Computed values

CsZnP (P6_3/mmc) was studied in DFT-PBEsol, where its cell volume per atom equals 27.4 Å^3/atom.
Within r2SCAN+rVV10, GeBi4Te7 (P-3m1) (-0.8% uniaxial strain along [11-20]) is found to have a unit-cell edge length c of 24.49 Å, a crystal density of 7.470 g/cm³, an average nearest-neighbour interatomic distance of 3.053 Å, a minimum distance from Te to its nearest neighbors of 2.998 Å, a largest Te–ligand distance in the first coordination shell of 3.263 Å and an average lateral strain of 0.255 %. In experiments on unstrained GeBi4Te7 (P-3m1), a = 4.348, c = 23.92 Å. In experiments on unstrained GeBi4Te7 (hexagonal, P-3m1), the density is 7.61 g/cm³.
YZnIn2 (C2/m) was studied in DFT-r2SCAN, where its cell length a equals 6.302 Å, its cell length b equals 6.325 Å, its unit-cell edge length c equals 4.490 Å, its crystal density equals 7.123 g/cm³, its average nearest-neighbour interatomic distance equals 3.151 Å and its Zn–neighbour distance averaged over the 12 closest atoms equals 3.163 Å.
Within DFT-HSE06, MgWRu2 (P4/mmm) is found to have a DOS within ~0.2 eV of E_F of 0.267 states/eV per atom and a mean Fermi velocity ⟨v_F⟩ of 4.714 10⁵ m/s.
Sr3Ti2ZrO9 (P-3m1) (under biaxial strain of -2.4% in the (0001) plane) was studied in HSE03, where its calculated lowest direct band-gap energy E_dir equals 3.694 eV.
Within HISS, CaPdNiP2 (F222) is found to have a cell volume per atom of 15.2 Å^3/atom.
CaBi (P6_3/mmc) (under biaxial strain of +1.6% in the (0001) plane) was studied in DFT (LDA), where its cell volume per atom equals 33.3 Å^3/atom.
Within DFT-HSE06, IrPt2Ni (Pmmm) (remark: doubtful) is found to have a cell volume per atom of 14.4 Å^3/atom.